According to DFT (r2SCAN), YTiF6 in Fm-3m (+1% (110) biaxial strain, out-of-plane dimension fixed) has a magnetic moment of 0.12 μB/atom.

At the optB88-vdW+SOC level, NpPt in Cmcm shows a magnetic moment of 1.70 μB/atom.

At the hybrid DFT (HSE06) level, CaLaFe4Pb4 in P4/mmm shows a magnetic moment of 1.25 μB/atom.

At the hybrid DFT (HSE06) level, GdCuO3 in R-3c shows a magnetic moment of 1.35 μB/atom.

According to DFT (PBEsol), Fe5BSi2 in I4/mcm has a magnetic moment of 0.96 μB/atom.

According to AM05, Mn2AlZn in P4/mmm has a magnetic moment of 1.27 μB/atom.

At the AM05 level, Co4NiAg3 in R-3m shows a magnetic moment of 0.93 μB/atom.

At the hybrid DFT (HSE06) level, uranium digermanide (UGe2) in Cmmm shows a magnetic moment of 0.64 μB/atom. Experimentally, UGe2 (Cmmm) has a saturation moment per atom of 0.4667 μB (orthorhombic, ferromagnetic).